DFT results

Crystal  Symmetry  Method  Remark  Result  observed
lead mercury sulfide PbHg3S4  I-42m, tetragonal  DFT-r2SCAN  -  unit cell dimension a 6.108 Å; unit-cell parameter c 12.08 Å; calculated density 6.908 g/cm3; average distance from each atom to its closest neighbor 2.604 Å; average distance between Hg and its 4 nearest neighbours 2.576 Å  -
rubidium gallium hydride RbGaH  R-3m, rhombohedral  MACE-MPA-0 (machine-learned potential)  doubtful: it relaxed to a cell whose proportions differ from the given one's by over 8%  average volume per atom 24.8 Å³ per atom  -
scandium hafnium oxide Sc2HfO  Cmmm, orthorhombic  DFT-r2SCAN  -  average volume per atom 17.3 Å³ per atom  -
vanadium fluoride VF3  Pm-3m, cubic  DFT-r2SCAN  -  average volume per atom 14.2 Å³ per atom  VF3 (R-3c): volume = 12.95 Å³/atom (diffraction)
cubic antiperovskite Mn3AgN  -  MACE-MPA-0 (machine-learned potential)  not the ground state; without LO-TO splitting  highest Γ-point phonon frequency 550 1/cm  -
Ga2AlBSb4  P-42m, tetragonal  GW (G0W0 from r2SCAN)  -  theoretical Eg 0.49 eV  -
Lu2C3N6  C2/m, monoclinic  DFT-PBEsol  -  effective mass of electrons 0.76 mₑ  -
Sr2CuZn  R3m  DFT-r2SCAN  -  frequency of the lowest Γ-point optical mode (negative values denote imaginary frequencies) 63.73 1/cm  -
HfNb2O7  Pa-3  DFT-r2SCAN  -  average volume per atom 19.4 Å³ per atom  -
K2SiH6  Fm-3m, cubic  mBEEF  -  heat of formation -0.25 eV atom⁻¹  -
titanium rhodium silicide TiRhSi  P6_3/mmc, hexagonal  DFT-PBEsol  -  compression modulus 205 GPa  -
Pb6S2Te3Se  Cm  DFT-HSE06  doubtful: the cells may differ in a second way, such as a distortion that only some of them made, so their differences needn't come from the stated change  theoretical Eg 1.03 eV  -